## MgCd₂HgS₄ (P3m1, no. 156)
r2SCAN results
calculated electronic band gap: 1.2 eV

## Sb (Im-3m)
PBEsol+SOC results
volume per atom: 26 Å3/atom
experiment: Sb (R-3m): volume = 30.20 Å³/atom (diffraction)

## In₂CoAu₃Sn₃ (P3m1, no. 156), fixed In₂AgAu₃Sn₃ cell
r2SCAN results
average DOS within approximately ±0.2 eV of the Fermi level: 0.504 states/eV per atom
largest atomic spin magnetic moment: 2.213 Bohr magnetons

## SrPdSb₂O₆ (R3, no. 146)
r2SCAN results
volume per atom: 15 Å3/atom

## UNiP₂ (P4/nmm, no. 129)
rMS-RPBEl results
average DOS within approximately ±0.2 eV of the Fermi level: 1.208 states/eV per atom
spin polarization near the Fermi level: 70.24 %
largest atomic spin magnetic moment: 1.325 Bohr magnetons

## PdIn₂Br₄Cl₂ (I4/mmm, no. 139)
PET-OMAD-S (machine-learned potential) results
formation energy: -0.6 eV atom⁻¹

## LaZnGa₃ (I4̄m2, no. 119), [100]–[001] shear strain: +1.8%
r2SCAN results
calculated electronic band gap: 0.0 eV

## C₁₁H₂₀As₂O₃ (P1, no. 1)
rVV10 results
density: 1.638 g cm⁻³
average nearest-neighbor distance: 1.168 Å
length of lattice vector a: 5.900 Å
b-axis length: 7.980 Å
c lattice constant: 7.986 Å

## Lu5Ru4In (P4/mmm)
PET-OMat-S (machine-learned potential) results
C44: 41.31 GPa
Poisson's ratio (Voigt–Reuss–Hill average): 0.296
vL (polycrystal): 3.751 km/s
speed of sound (shear waves, polycrystal): 2.020 km/s
θD from the mean sound velocity: 248.0 K

## AlBiO₃ (P3̄m1, no. 164)
PBEsol results
CBM effective mass: 0.37 m₀

## PtS (P42/mmc)
RPA@r²SCAN results
formation energy: -0.5 eV atom⁻¹
experiment: formation enthalpy = -81.6 kJ/mol (cooperite)

## NbSn₂ (Fddd, no. 70)
HSE06 results
calculated electronic band gap: 0.0 eV
experiment: band gap = 0 eV (a metal, no gap)

## Cu₂In₃Bi (Fmm2, no. 42)
HSE06 results
remark: without LO-TO splitting
highest optical phonon frequency at Γ: 137 1/cm

## Hf₂RuAl₃ (P6₃/mmc, no. 194), uniaxial [112̄0] strain of +2.4%
HSE06 results
calculated electronic band gap: 0.0 eV

## BaPtO3 (P63/mmc)
PBEsol results
formation energy: -1.6 eV atom⁻¹

## SrYMg₄Ir₂ (Amm2, no. 38)
r2SCAN results
formation energy: -0.4 eV atom⁻¹